Computed values

Q: What does GGA-PBE give for Cu3Ni in Pm-3m, cubic (remark: doubtful)?
A: The density of states N(E) averaged over approximately E_F ± 0.4 eV is 0.584 states/eV per atom.

Task: estimate the PET-OMat-S (machine-learned potential) result for MoGeSi in I4mm, tetragonal.
Answer: lowest ω_opt(Γ) (< 0 if imaginary) 186.6 1/cm

Q: What does GGA-PBE give for a (100) slab of InB2Sb3 in Imm2, orthorhombic (5.9 Å slab)?
A: The surface energy σ is 0.55 J m⁻².

Q: What does PBEsol+D3(BJ) give for a (11-20) slab of Bi-I (6.9 Å slab)?
A: The conduction band minimum below the vacuum level is 4.33 eV.

Task: estimate the GGA-PBEsol result for a (110)-oriented film of InPbTe2 (roughly 13 Å in thickness, corresponding to a {100} face of the cubic parent).
Answer: WF 4.36 eV

Q: What does SevenNet-l3i5 (machine-learned potential) give for TaNb2Si9C12 in P31m, trigonal?
A: The formation energy from the elements is -0.11 eV/atom.

Task: estimate the GGA-PBE result for CsCl-type RuAl.
Answer: density of states N(E) averaged over approximately E_F ± 0.2 eV 0.786 states/eV per atom and average Fermi velocity 5.605 10⁵ m/s

Task: estimate the HSEsol result for an ultrathin sheet of Ga2SeS in P-3m1, trigonal (3L).
Answer: theoretical minimum direct band gap 2.386 eV

Q: What does GGA-PBEsol give for Ti2PtNiSi2 in Pmn2_1, orthorhombic?
A: The V/N is 13.7 Å³ per atom.

Task: estimate the MACE-MPA-0 (machine-learned potential) result for B substituting for C in CaCN2 in R-3m (1 in 8).
Answer: substitution energy -0.07 eV

Task: estimate the GFN1-xTB (tight binding) result for NbW2MoSe8 in Pmm2, orthorhombic.
Answer: density of states N(E) averaged over approximately E_F ± 0.4 eV 0.300 states/eV per atom

Task: estimate the HSE06@PBE result for a neutral W vacancy (V_W) (site 1 of 2) in NaLaW2O8 in C2, monoclinic (24-atom supercell).
Answer: theoretical E_LUMO − E_HOMO 2.207 eV, net magnetic moment of the simulation cell (spin only) 2 μ_B and maximum site-projected spin moment 0.308 μ_B

Task: estimate the rev-vdW-DF2 result for Ta3AlC2 MAX phase.
Answer: density of states N(E) averaged over approximately E_F ± 0.4 eV 0.195 states/eV per atom

Task: estimate the HSE06@PBE result for a (110) slab of zinc-blende GaP in F-43m, cubic (5.8 Å slab).
Answer: theoretical bandgap 1.00 eV
Experiment gives bulk GaP (F-43m) a band gap of 2.24 eV (300 K).

Q: What does PBE+D3(BJ) give for a neutral W vacancy (V_W) (site 4 of 4) in W4Se7Te in Cm, monoclinic (24-atom supercell)?
A: The average outward relaxation of the first-neighbor shell around the defect is -0.065 Å and the maximum change in position of a host atom is 0.397 Å.

Task: estimate the MACE-MPA-0 (machine-learned potential) result for CuAlHf2O6 in R3, rhombohedral.
Answer: V/N 11.3 Å³ per atom

Task: estimate the DFT-LDA result for an ultrathin sheet of SnGeSe2 in Pmc2_1, orthorhombic (1 monolayer) (remark: doubtful).
Answer: IP 4.57 eV

Q: What does HSE06@PBE give for monoclinic HfO2?
A: The theoretical maximum bandgap in the neighbourhood of the Fermi energy is 5.828 eV and the theoretical E_LUMO − E_HOMO is 5.828 eV.
In experiments on HfO2 (P21/c), the band gap is 5.7 eV (monoclinic).

Task: estimate the PET-OMat-S+D3(BJ) (machine-learned potential) result for MnBiSbTe4 in R3m, rhombohedral.
Answer: formation energy from the elements -0.17 eV/atom

Q: What does GGA-PBE give for an Y dopant on a Mg site (Y_Mg) (site 2 of 2) in Mg2Zn5O7 in R3m, rhombohedral (sublattice concentration 1/6)?
A: The substitution energy is -0.56 eV.

Q: What does GGA-PBEsol give for a (11-20) slab of LaNi2Si in R-3m, rhombohedral (8.0 Å slab)?
A: The average distance from each atom to its closest neighbor is 2.447 Å, the distance between the top and bottom atomic planes of the slab is 6.126 Å and the shortest interatomic distance is 2.286 Å.

Task: estimate the r2SCAN meta-GGA result for a (010) slab of AuCu4Al5 in Cm, monoclinic (4.1 Å slab) (remark: doubtful).
Answer: density of states N(E) averaged over approximately E_F ± 0.2 eV 0.414 states/eV per atom

Q: What does DFT-LDA give for a (100) slab of C54 TiSi2 in Fddd, orthorhombic (4.8 Å slab)?
A: The WF is 4.15 eV.
Measurements on TiSi2 (Fddd) find a work function of 3.95 eV.

Task: estimate the PBE+D3 result for a (010) slab of GaAlP2 in Pmc2_1, orthorhombic (20.2 Å slab).
Answer: IP 5.33 eV

Task: estimate the r2SCAN meta-GGA result for Si2CGe in P3m1, trigonal.
Answer: density of states N(E) averaged over approximately E_F ± 0.2 eV 0.215 states/eV per atom and average Fermi velocity 5.330 10⁵ m/s

Q: What does optB86b-vdW give for an ultrathin sheet of Zr3TaSe8 in P2/m, monoclinic (1 monolayer)?
A: The density of states N(E) averaged over approximately E_F ± 0.2 eV is 0.323 states/eV per atom.

Task: estimate the r2SCAN meta-GGA result for B substituting for C in Ti2CN in I41/amd (25% B).
Answer: density of states N(E) averaged over approximately E_F ± 0.4 eV 0.272 states/eV per atom

Task: estimate the PBE+D3(BJ) result for an ultrathin sheet of GaTe in R3m, rhombohedral (3L) (remark: doubtful).
Answer: conduction band minimum below the vacuum level 4.11 eV

Q: What does r2SCAN meta-GGA give for a Sb dopant on a Te site (Sb_Te) (next to 2 Y) in Ba2YInTe5 in P2_1, monoclinic (sublattice concentration 1/20)?
A: The theoretical maximum bandgap in the neighbourhood of the Fermi energy is 0.457 eV and the theoretical E_LUMO − E_HOMO is 0.457 eV.
Measurements on undoped Ba2YInTe5 (Cmc21) find a band gap of 1.36 eV (powder, diffuse reflectance).

Q: What does PBEsol+D3(BJ) give for an As dopant on a Sb site (As_Sb) in AuSb2 in Pa-3, cubic (sublattice concentration 1/16)?
A: The density of states N(E) averaged over approximately E_F ± 0.4 eV is 0.402 states/eV per atom.

Task: estimate the GGA-PBE result for ZrTi2TaVN5 in Imm2.
Answer: V/N 10.3 Å³ per atom

Task: estimate the GGA-PBEsol result for SnGe5N8 in Pm.
Answer: Hill shear modulus 64.90 GPa, Hill Young's modulus E_H 169.3 GPa, ω_max(Γ) of the simulation cell 914.9 1/cm, E_mix (ref. Sn3N4 and Ge3N4, both P63/m) 37.66 meV per atom, ν_VRH 0.304 and empirical Vickers hardness estimate 9.800 GPa